Calculated properties

DFT (PBEsol) run on TaAs in I41md, at 12 GPa finished: volume change = -5.478 %
hybrid DFT (HSE06) run on MnPbAl2 in I4/mmm finished: magnetic moment = 1.04 Bohr magnetons per atom
DFT (PBEsol) run on PdCd2Ga in Fmmm finished: near-Fermi-level density of states (DOS, window half-width ≈ 0.4 eV) = 0.324 states/eV per atom, maximum phonon frequency at Γ (simulation cell) = 192.3 cm⁻¹
hybrid DFT (HSE06) run on KRb3AuICl2 in Pm finished: theoretical minimum direct band gap = 3.827 eV
DFT (r2SCAN) run on ZrCoZn in Cmcm, +0.8% uniaxial strain along [001] finished: cell volume per atom = 15.2 A^3/atom
hybrid DFT (HSE06) run on Ti2TaAu in Ama2 (remark: doubtful: the average over energy may be far from the value at the Fermi level itself, and can even change the other way) finished: near-Fermi-level density of states (DOS, window half-width ≈ 0.2 eV) = 0.510 states/eV per atom
DFT (PBEsol) run on Cu2SnS2Se in Cmc21 finished: cell volume per atom = 20.5 A^3/atom
WC run on K2Li2SeTe in P4mm finished: theoretical E_gap = 2.30 eV
hybrid DFT (HSE06) run on LaLuZrGa2 in I-4m2, at 2 GPa finished: near-Fermi-level density of states (DOS, window half-width ≈ 0.2 eV) = 0.828 states/eV per atom
DFT (PBEsol) run on RbScO2 in P63/mmc, at 1.5 GPa (remark: without LO-TO splitting) finished: maximum zone-center phonon frequency (no LO-TO splitting) = 591 cm⁻¹
DFT (r2SCAN) run on SrMg2Ti2O7 in Imm2, -3% uniaxial strain along [100], other dimensions held finished: ⟨dNN⟩ = 1.961 Å, smallest first-neighbour distance of magnesium = 1.954 Å, longest Mg–neighbour distance in the first coordination sphere = 2.258 Å
DFT (PBEsol) run on Co3NiCu8 in P-3m1 finished: near-Fermi-level density of states (DOS, window half-width ≈ 0.4 eV) = 0.799 states/eV per atom, near-EF spin polarization = -48.71 %, highest spin magnetic moment among all atomic sites = 1.500 μB
DFT (PBEsol) run on La5Ag in P4/mmm, +2% biaxial strain in the (110) plane finished: cell volume per atom = 31.7 A^3/atom
PET-MAD-S 1.6+D3(BJ) (machine-learned potential) run on InAlSb2 in P-4m2, +1.6% biaxial strain in the (001) plane finished: lowest zone-centre optic mode frequency (negative when imaginary) = 42.16 cm⁻¹
DFT (r2SCAN) run on Y2ZnIn in P4/mmm, -1.2% uniaxial strain along [001] finished: lowest zone-centre optic mode frequency (negative when imaginary) = 103.8 cm⁻¹
DFT-LDA run on HfZr2Ni3 in P4/mmm finished: near-Fermi-level density of states (DOS, window half-width ≈ 0.4 eV) = 1.089 states/eV per atom
r2SCANh run on ScNbO4 in I41/a finished: theoretical minimum direct band gap = 5.051 eV [measured: ScNbO4 (monoclinic wolframite-type, P2/c): band gap 4.8 eV (powder, UV-vis diffuse reflectance)]
DFT (r2SCAN) run on In4AlP3N2 in Cm finished: mean P–neighbor distance (4 nearest neighbors) = 2.486 Å, mean N–neighbor distance (4 nearest neighbors) = 2.182 Å
DFT-LDA run on W2PtAg in Amm2 (remark: doubtful: it includes the strain energy of another functional's geometry) finished: formation enthalpy = 0.30 eV/atom
r2SCAN+D3(BJ)-ATM run on Ga4B3P7 in R3m, on the lattice of Ga4B3As7 finished: theoretical E_gap = 1.00 eV
PET-OMat-S (machine-learned potential) run on Mo3B4 in Immm finished: bulk modulus B = 294 GPa
PET-OMAD-S+D3(BJ) (machine-learned potential) run on Cu2GaAlO4 in P-6m2 finished: lowest zone-centre optic mode frequency (negative when imaginary) = 30.18 cm⁻¹, κl,avg (300 K) = 25.47 W/m-K, phonon thermal conductivity perpendicular to the c-axis at room temperature = 24.07 W/m-K, lattice thermal conductivity κL along c at room temperature = 28.27 W/m-K, isotropic average of the lattice thermal conductivity tensor at room temperature in the absence of isotopic disorder = 25.76 W/m-K
DFT (PBEsol) run on Ca2Li3 in P-3m1 finished: product of resistivity and electron mean free path along the c direction = 13.54 10⁻¹⁶ Ω m²
PET-MAD-S 1.6 (machine-learned potential) run on V2Mo in P-3m1 finished: elastic constant C44 = 69.48 GPa, isotropic Poisson ratio (VRH) = 0.347, longitudinal sound speed in the polycrystalline material = 5.624 km/s, S-wave velocity of the polycrystalline material = 2.723 km/s, Debye temperature ΘD from the average sound velocity = 376.6 K